Simulation summary

FeGa8B8F31 (P1) / r²SCAN / bulk modulus B: 9 GPa
SnMg5Y6 (Cmmm) / r²SCAN / heat of formation: -0.3 eV per atom
InCaBr3 (Cmcm) / HSE / computed VBM–CBM gap: 3.9 eV
Fe2LaSi2 (I4/mmm) / r²SCAN / shear modulus: 64 GPa / Young's modulus E: 158 GPa
InTi2N MAX phase(10-10) surface / BEEF-vdW, on RPBE's structures / E_ads(H) from BEEF-vdW: -0.42 eV
NiZr4O28P7(100) surface (P1) / r²SCAN / specific surface energy: 0.8 J/m2
Sr3Sc2O6 (I4/mmm) / r2SCAN, harmonic / softest optical mode frequency at the Γ point (r2SCAN, negative for an unstable mode): 69 cm-1 / ω_max(Γ) (r2SCAN, no LO-TO splitting): 681 cm-1 / lowest r2SCAN vibrational frequency among modes that double the unit cell (negative for an imaginary mode): -70 cm-1 / r2SCAN most negative phonon frequency (0 if no imaginary modes): -70 cm-1 / upper limit of the r2SCAN phonon spectrum: 733 cm-1
ordered InSb0.125As0.875 (F-43m) / r²SCAN / heat of formation: -0.4 eV per atom
Ba2HfO4 (Pbam), face: (0 1 0) / r2SCAN+rVV10 / weighted surface energy of the Wulff shape: 0.61 J/m2 / fractional area of the dominant set of symmetry-equivalent faces on the Wulff polyhedron: 74 % / flatness of the crystal's equilibrium form: 1.56 / elongation of the equilibrium crystal habit: 1.7 / sphericity of the equilibrium crystal shape: 0.792 / E_f of a 5 nm nanoparticle: -3.250 eV per atom
thortveitite-type Sc2Ge2O7, Cu_i center / r²SCAN / binding energy of a single interstitial Cu atom: -3.66 eV / volume change on inserting one Cu atom: -4.4 Å³ / change in total magnetic moment of the cell on adding one Cu atom: 1 μ_B
Hg2SiTe4(100) surface (I-4) / r2SCAN+rVV10 / specific surface energy: 0.6 J/m2
In2Sr3O6 (I4/mmm) / r²SCAN / elongation of the equilibrium crystal habit: 1.211 / flatness of the crystal's equilibrium form: 1 / fractional area of the dominant set of symmetry-equivalent faces on the Wulff polyhedron: 70 % / weighted surface energy of the Wulff shape: 0.82 J/m2 / E_f of a 5 nm nanoparticle: -2.318 eV per atom / sphericity of the equilibrium crystal shape: 0.87
Ni4MgO8 (R-3m) / r2SCAN+U / bulk modulus B: 118 GPa
Al2Sr3O6(100) surface (P21/c) / band alignment in G0W0 (on r2SCAN's bands) / E_vac − E_VBM (G0W0, lowest-energy surface): 5.22 eV / E_vac − E_CBM (G_0W_0): -1.42 eV
Zn3TeSe2 (Imm2) / r2SCAN+rVV10 / heat of formation: -0.7 eV per atom
Cu3In2GaSe6 (C2) / r²SCAN / heat of formation: -0.6 eV per atom
Tl2Pd3Ba(21-32) surface (P6mm) / r²SCAN / specific surface energy: 0.9 J/m2
Al2Mg2S5 (P-3m1) / HSE / computed smallest valence-to-conduction band separation at the same k-point: 3.19 eV
beta-NiMn(110) surface / r²SCAN / E_ads(H) from r2SCAN: -0.72 eV / r2SCAN Ead(CO): -1.856 eV / r²SCAN adsorption energy difference ΔE_H − ΔE_CO: 1.13 eV
Hg8Cd7MoTe8Se8 (P1) / r2SCAN+rVV10 / volumetric mass density: 6.85 g/cm3 / decomposition energy (negative if stable): 134 meV atom⁻¹ / cohesive energy (E_coh): 2.28 eV per atom / DOS at the Fermi level: 0.03 per eV per atom
Ba5In4Te4S7 (Imm2) / HSE / computed VBM–CBM gap: 2.0 eV [experimental value: band gap = 2.13 eV (optical absorption edge)]
Ca4N2S(010) surface (Pnma) / HSE06, as a correction to r2SCAN+rVV10 / HSE06 depth of the valence band maximum below the vacuum level: 3.16 eV / HSE06 electron affinity: 0.14 eV
Lu2Ge2O7 (C2/m) / r²SCAN / heat of formation: -2.8 eV per atom
Mg4Cu8Ge4PTe15(311) surface (Cm) / r²SCAN / specific surface energy: 0.4 J/m2
Al3CdSr (I4mm) / r2SCAN, from the Fermi surface / average plasma frequency: 4.37 eV
YTa3C4 (R-3m), face: (0 0 1) / r²SCAN / weighted surface energy of the Wulff shape: 1.45 J/m2 / fractional area of the dominant set of symmetry-equivalent faces on the Wulff polyhedron: 100 % / flatness of the crystal's equilibrium form: 1 / elongation of the equilibrium crystal habit: 1.02 / sphericity of the equilibrium crystal shape: 0.81 / E_f of a 5 nm nanoparticle: -0.504 eV per atom
BaGe2O5 (Cmce), gap: HSE06, wavelength: 589, thickness: 500 / r2SCAN with independent particles and HSE06's gap, where absorption reaches 1 per μm / photon energy at which the absorption coefficient reaches 1 μm⁻¹: 4.21 eV
Zn2K2Se3 (C2/c) / r2SCAN+rVV10 / magnetic moment: 0.0 μB per atom
Zr8ON2 (C2/m) / r²SCAN / volume: 18 Å^3/atom
Sr2F5 (Ibam) / r²SCAN / volumetric mass density: 4.58 g/cm3 / decomposition energy (negative if stable): 32 meV atom⁻¹ / cohesive energy (E_coh): 4.75 eV per atom / DOS at the Fermi level: 0.10 per eV per atom
Rb2In7Bi (P4mm), elements: metals / r2SCAN+rVV10 / ΔE for the lowest-energy site swap of two unlike atoms: 0.07 eV
wurtzite-stannite ZnCu2SiSe4 / r²SCAN / heat of formation: -0.5 eV per atom